## O1 Ta6 in C2/m, #12, (001) in-plane biaxial strain of +1.2%
SevenNet-0 (machine-learned potential) results
lowest optical phonon at the zone centre (negative if imaginary): 38.87 cm⁻¹

## Al1 N1 in P4_2/mnm, #136, uniaxial [110] strain of +1.5%
DD-RSH-CAM results
calculated smallest direct gap: 5.971 eV
experiment: Al1 N1 (F-43m): smallest direct gap = 5.93 eV (film, spectroscopic ellipsometry)

## Se3 W1 in Pbcm, #57
PBEsol results
shear modulus (Hill average): 4.47 GPa
Young's modulus (Hill average): 11.29 GPa
highest zone-centre vibration of the computed cell: 338.6 cm⁻¹
Poisson's ratio (Hill average): 0.264
longitudinal speed of sound in a polycrystal: 1.732 km/s
transverse speed of sound in a polycrystal: 0.982 km/s

## C1 N3 Ru1 W3 in Amm2, #38
HSE06 results
calculated band gap: 0.00 eV